We ran PBEsol on SrIrFeB2 (I-4m2) (remark: without LO-TO splitting) and found that its highest optical phonon frequency at Γ is 701 1/cm.
We ran PBEsol on Mg2PbSnS4 (Pmm2) (remark: without LO-TO splitting) and found that its highest optical phonon frequency at Γ is 275 1/cm.
When Zn4Te3O (P-43m) is calculated with r²SCAN (remark: without LO-TO splitting), the highest optical phonon frequency at Γ is 335 1/cm.
We ran SevenNet-l3i5 (machine-learned potential) on ScPdCuGe2 (I-4m2) (remark: without LO-TO splitting) and found that its highest optical phonon frequency at Γ is 306 1/cm.
We ran PET-OMat-S (machine-learned potential) on In2PAs (R3m) (under biaxial strain of +1% in the (0001) plane) (remark: without LO-TO splitting) and found that its highest optical phonon frequency at Γ is 301 1/cm.
When MgRh2In (Fm-3m) is calculated with SG4 (remark: without LO-TO splitting), the highest optical phonon frequency at Γ is 290 1/cm.
When Sc2SnSb (R-3m) (lattice parameters set to Sc2SnAs values) is calculated with HSE06 (remark: without LO-TO splitting), the highest optical phonon frequency at Γ is 296 1/cm.
We ran r²SCAN on Ca5NbO6 (C2/m) (uniaxial strain ε = -1.2% along [100]) (remark: without LO-TO splitting) and found that its highest optical phonon frequency at Γ is 443 1/cm.
We ran r²SCAN on C54 TiGe2 (uniaxial strain ε = -1.5% along [001]) (remark: without LO-TO splitting) and found that its highest optical phonon frequency at Γ is 331 1/cm.
When Fr2TlInCl6 (Fm-3m) is calculated with PBEsol+D3(BJ)-ATM+SOC (remark: without LO-TO splitting), the highest optical phonon frequency at Γ is 283 1/cm.
When Sr2ZnO2I2 (C2/m) is calculated with PBEsol (remark: without LO-TO splitting), the highest optical phonon frequency at Γ is 650 1/cm.
When MgHfPtZn (F-43m) (under biaxial strain of -1.5% in the (001) plane) is calculated with HSE06 (remark: without LO-TO splitting), the highest optical phonon frequency at Γ is 279 1/cm.
We ran SevenNet-0 (machine-learned potential) on Hg3Mg2Se5 (R3m) (remark: without LO-TO splitting) and found that its highest optical phonon frequency at Γ is 271 1/cm.
When MnZn2CoSe4 (P-42m) (uniaxial strain ε = +1.5% along [001]) is calculated with HSE06 (remark: without LO-TO splitting), the highest optical phonon frequency at Γ is 258 1/cm.
We ran HISS on Al2In2N2PAs (Pmm2) (remark: without LO-TO splitting) and found that its highest optical phonon frequency at Γ is 586 1/cm.
We ran PBEsol+D3(BJ) on N (P42/mnm) (at 1 GPa) (remark: without LO-TO splitting) and found that its highest optical phonon frequency at Γ is 2442 1/cm. In experiments on N2 (Pa-3) at ambient pressure, the highest zone-centre phonon is 2328 cm⁻¹ (Raman).
We ran PET-MAD-S 1.6 (machine-learned potential) on Ti3Nb3Au2 (R32) (remark: without LO-TO splitting) and found that its highest optical phonon frequency at Γ is 284 1/cm.
When Hf2ZrGa3Al6 (Fmmm) (biaxially strained by +1.6% in the (001) plane, cell otherwise fixed) is calculated with PET-MAD-S 1.6 (machine-learned potential) (remark: without LO-TO splitting), the highest optical phonon frequency at Γ is 306 1/cm.
We ran r²SCAN on scheelite-type ZrSiO4 (biaxially strained by +2.4% in the (001) plane, cell otherwise fixed) (remark: without LO-TO splitting) and found that its highest optical phonon frequency at Γ is 828 1/cm. Experiment gives unstrained ZrSiO4 (I41/a) a highest zone-centre phonon of 887 cm⁻¹ (298 K, Raman).
We ran PBEsol on 9R-BaRuO3 (remark: without LO-TO splitting) and found that its highest optical phonon frequency at Γ is 671 1/cm. In experiments on it, the highest zone-centre phonon is 625 cm⁻¹ (9-layer polytype, single crystal, 300 K, Raman scattering).
We ran SevenNet-l3i5 (machine-learned potential) on AgHg2BSe2S2 (Pmn21) (remark: without LO-TO splitting) and found that its highest optical phonon frequency at Γ is 610 1/cm.
When BaPdInAl2 (I4mm) is calculated with PBEsol (remark: without LO-TO splitting), the highest optical phonon frequency at Γ is 249 1/cm.
We ran PBEsol on Mg2CdZn2Se5 (I-4m2) (on the lattice of Mg2CdZn2S5) (remark: without LO-TO splitting) and found that its highest optical phonon frequency at Γ is 392 1/cm.
When KRb3Ag4Se4 (I4mm) (shear strain of +5.4% between the [001] and [110] directions) is calculated with PBEsol (remark: without LO-TO splitting), the highest optical phonon frequency at Γ is 146 1/cm.
We ran r²SCAN on RbK5P2 (P3m1) (remark: without LO-TO splitting) and found that its highest optical phonon frequency at Γ is 173 1/cm.
When Sr2In2O5 (I-42m) (lattice parameters set to Ba2In2O5 values) is calculated with r2SCAN+D4 (remark: without LO-TO splitting), the highest optical phonon frequency at Γ is 681 1/cm.
We ran r²SCAN on La3YBi4 (Cmmm) (shear strain of +2.25% between the [100] and [001] directions) (remark: without LO-TO splitting) and found that its highest optical phonon frequency at Γ is 149 1/cm.
We ran PET-MAD-S 1.6 (machine-learned potential) on zinc-blende SiGe (shear strain of +2.4% between the [001] and [110] directions) (remark: without LO-TO splitting) and found that its highest optical phonon frequency at Γ is 416 1/cm. Experimentally, Si0.5Ge0.5 (diamond-type random alloy, Fd-3m) has a highest zone-centre phonon of 490 cm⁻¹ (film, 300 K, Raman scattering).
We ran r²SCAN on MgTi2O4 (Fd-3m) (under biaxial strain of +1% in the (110) plane) (remark: without LO-TO splitting) and found that its highest optical phonon frequency at Γ is 640 1/cm.
We ran PBEsol on In5PAs4 (I-4) (remark: without LO-TO splitting) and found that its highest optical phonon frequency at Γ is 304 1/cm.
When La3Bi2Se (Immm) (on the lattice of La3Bi2Te) is calculated with r²SCAN (remark: without LO-TO splitting), the highest optical phonon frequency at Γ is 127 1/cm.
We ran r²SCAN on Mo2RhCo (Pmmm) (uniaxial strain ε = +1.2% along [001]) (remark: without LO-TO splitting) and found that its highest optical phonon frequency at Γ is 230 1/cm.